Simulation summary

tetragonal ordered Cs0.75Rb0.25H (I4/mmm)
functional: DFT-HSE06
theoretical VBM–CBM gap: 3.15 eV

orthorhombic Ti2Cu2Ga3 (Cmcm)
functional: DFT-r2SCAN
theoretical VBM–CBM gap: 0.00 eV

monoclinic Tl2UBr2Cl4 (C2/m)
functional: DFT-HSE06
theoretical VBM–CBM gap: 3.12 eV

triclinic C16H19BrO3 (P-1)
functional: DFT-HSE06
theoretical VBM–CBM gap: 4.48 eV

monoclinic Sc6ON2 (C2/m)
functional: DFT-r2SCAN
theoretical VBM–CBM gap: 0.00 eV

tetragonal CoRh3Ir12 (P4/mmm)
functional: DFT-HSE06
theoretical VBM–CBM gap: 0.00 eV

monoclinic Cs2W(O2)4 (P21/c)
functional: DFT-HSE06
theoretical VBM–CBM gap: 4.21 eV

triclinic V6O7F5 (P1)
functional: DFT-HSE06
theoretical VBM–CBM gap: 1.54 eV

tetragonal AgAu6Bi (P4/mmm)
functional: DFT-HSE06
theoretical VBM–CBM gap: 0.00 eV

tetragonal Zr2Co2Zn (P4/mbm)
functional: DFT-r2SCAN
theoretical VBM–CBM gap: 0.00 eV

AlTeI (C2/m)
functional: DFT-HSE06
theoretical VBM–CBM gap: 2.43 eV

tetragonal SrOs2F11 (I4/mcm)
functional: DFT-HSE06
theoretical VBM–CBM gap: 0.63 eV

perovskite CaMnO3 (Pnma)
functional: GW (G0W0@r2SCAN)
theoretical VBM–CBM gap: 2.27 eV
experiment: band gap 1.55 eV (onset of optical conductivity)

orthorhombic CsBi3Se5 (Pnma)
functional: DFT-HSE06
theoretical VBM–CBM gap: 1.49 eV

CsLiCdO2 (C2/m)
functional: DFT-HSE06
theoretical VBM–CBM gap: 2.90 eV

alpha-Sm2S3 (Pnma)
functional: DFT-HSE06
remark: 4f levels left out
theoretical VBM–CBM gap: 1.50 eV
experiment: band gap 1.71 eV (orthorhombic)